Computed values

We ran r2SCAN on TlAlF4 (C2/c) and found that its formation energy is -3.3 eV/atom. We ran G₀W₀@r²SCAN on Cs3Er2Sb3 (Cmcm) (remark: 4f levels left out) and found that its calculated excess of the least direct gap over the band gap by G0W0, before the exciton is 0.05 eV. We ran r²SCAN+U on Rb2ScTiCl6 (P-3m1) and found that its formation energy is -2.1 eV/atom. When Co1 F1 I5 Zr1 (P1) is calculated with r²SCAN+U, the magnetic moment is 0.0 μB/atom. We ran optB86b-vdW on SiNF (Pmn21) and found that its formation energy is -2.1 eV/atom. We ran r2SCAN on CaCN2 (I4/mcm) and found that its volume is 12 Å³/atom. As measured, CaCN2 (R-3m) has a volume of 14.54 Å³/atom (diffraction). We ran r2SCAN on Ge1 La1 Pt1 (Amm2) and found that its magnetic moment is 0.0 μB/atom. We ran PBE force theorem, mean field on Co1 Mn1 N4 Si2 (P21) (transition: Néel) and found that its mean-field Néel temperature by the force theorem is 903 K. We ran r2SCAN on Bi1 Mn1 O4 (I41/amd) and found that its calculated least direct gap is 1.08 eV. When Al2 Co1 Mg1 (P21/c) is calculated with r²SCAN+rVV10, the magnetic moment is 0.0 μB/atom. We ran DD-r²SCANH with spin-orbit coupling on Bi1 Br1 Se1 (Pnma) and found that its calculated band gap is 1.7 eV. Experiment gives it an optical gap of 1.54 eV (light polarised E perpendicular to c). We ran r2SCAN on Al2 Ba2 Ga2 Sr1 (Immm) and found that its formation energy is -0.4 eV/atom.